Simulation summary

Calculations on RbAu3Ga4S8 [Pbam] with r²SCANh yield a computed smallest valence-to-conduction band separation at the same k-point of 2.88 eV, a computed fundamental gap including spin–orbit effects of 2.76 eV, a density of 5.05 g/cm3 and a formation energy ΔE_cp relative to the most competing phases of 71 meV/atom.
With r2SCAN, we obtain for Li16Cu5Al11 [I-43m] a shear modulus of 43 GPa and an elastic modulus (E) of 102 GPa.
With r²SCAN+rVV10, we obtain for KNaCu6S4 [C2/m] a mean atomic volume of 16.7 Å^3/atom.
Calculations on Cu2Al3 [P-3m1] with r2SCAN yield a ΔE_f of -0.19 eV per atom.
With HSE06, we obtain for Mg3Si(BO3)2(CO3)2 [C2] a computed bandgap energy of 6.30 eV.
With full matrix elements in PBEsol, on HSE06's bands, we obtain for KSnSb [P63mc] (carriers: electrons) an electron mobility calculated with full electron–phonon matrix elements of 290 cm²/(V s).
With r²SCAN, intrinsic part, bands filled at 300 K, we obtain for Hf3NH4 [R-3m] a σ_SH (r2SCAN) of -592 ħ/e S/cm and a SHC for spin along the spin-current direction (r2SCAN) of 168 ħ/e S/cm.
Calculations on CsNaIn2Te4 [P4/mcc] with r²SCAN+rVV10 yield a density of 5.39 g/cm3, a formation energy ΔE_cp relative to the most competing phases of 9 meV/atom and a cohesive energy E_c of 2.97 eV per atom.
With HSE06, we obtain for CaAl2TiN4 [R-3m] a mean atomic volume of 11.1 Å^3/atom.
Calculations on the (120) facet of (BF3)(PF3) [P2_12_12_1] with r²SCAN+rVV10 (remark: perhaps lowered by a distortion) yield a γ_surf of 0.09 J m⁻².
With r2SCAN, we obtain for CsGaP2 [Cmme] a total magnetic moment per atom of 0.00 μ_B/atom.
Calculations on TlCuZrS3 [Cmcm] (temperature: 900, bands: hse06, carriers: electrons, doping: 19) with strained cells' levels (r²SCAN, without spin-orbit coupling) yield an electron DP constant of 1.6 eV.
With r2SCAN, we obtain for Sc7O2N5 [P-1] a smallest eigenvalue of the plasma frequency tensor of 4.68 eV, a middle principal plasma frequency normalised by the highest of 0.96, a planar-surface α_s of 44 %, a visible light transmittance of a film 10 nm thick of 95 %, a plasmonic figure of merit −ε′/ε″ at 633 nm of 0.54 and an optical reflectance for 633 nm light of 34 %.
Calculations on Hf3Ti [P6_3/mmc] with r2SCAN yield a compression modulus of 111 GPa.
Calculations on LiYMgWN4 [Pna2_1] with r2SCAN yield a high-frequency dielectric constant ε_∞ of 5.09, a lowest optical phonon frequency ω_opt(Γ) of 53 cm⁻¹, an ω_max(Γ) with LO–TO splitting of 910 cm⁻¹ and a mean wavenumber of the polar vibrational modes of 304 cm⁻¹.
With r2SCAN, we obtain for LiTaN2 [I-42d] a total magnetic moment per atom of 0.00 μ_B/atom.
In the lab, FeAsO4 (monoclinic, P21/c) shows a density of 4.32 g/cm³ (single crystal, specific gravity). Calculations on FeAsO4 [I4_1md] with r²SCAN+U yield a density of 5.47 g/cm3 and a formation energy ΔE_cp relative to the most competing phases of 64 meV/atom.
In the lab, SiO2 (P42/mnm) shows an optical gap of 8.75 eV (single crystal, 290 K, optical absorption threshold). In the lab, SiO2 (hexagonal quartz-like) shows a density of 2.65 g/cm³. Calculations on pyrite-type SiO2 with r²SCAN0 yield a computed smallest valence-to-conduction band separation at the same k-point of 8.27 eV, a density of 4.66 g/cm3 and a formation energy ΔE_cp relative to the most competing phases of 553 meV/atom.
Calculations on Tl4BaTe3 [I4/mcm] with r²SCAN+rVV10 yield a density of 7.99 g/cm3, a formation energy ΔE_cp relative to the most competing phases of 19 meV/atom and a cohesive energy E_c of 3.16 eV per atom.
With r2SCAN, we obtain for Mg3P8 [C2] a total magnetic moment per atom of 0.00 μ_B/atom.
With HSE06, we obtain for ZnIn3As3Te [R3m] a computed bandgap energy of 0.77 eV.
Calculations on Na6LaSb3 [R-3m] with AMSET without the carriers' screening of phonons (r²SCAN's bands fitted to HSE06's, with spin-orbit coupling) yield a μ_e (AMSET, 900 K) of 6 cm²/(V s), a maximum n-type power factor at 900 K (AMSET) of 8.1 μW/(cm K²), an n-type Seebeck coefficient S (10¹⁹ cm⁻³, 900 K, AMSET) of -287 μV/K, a zT_max (n-type, 900 K, assumed κ_lat) of 0.56, an electron mobility μ_e at 900 K along the second-highest-mobility axis (AMSET) of 9 cm²/(V s) and a 1/τ_POP (electrons, pure crystal, 900 K) of 391.2 per ps.
Calculations on K7NaNb8O16F16 [P1] with r²SCANh yield an ε(0) of 13.8.
With r2SCAN, we obtain for RuO2H [P2_1] (non-spin-polarized) a density of 6.83 g/cm3, a cohesive energy E_c of 4.58 eV per atom and a N(E_F) of 0.137 per eV per atom.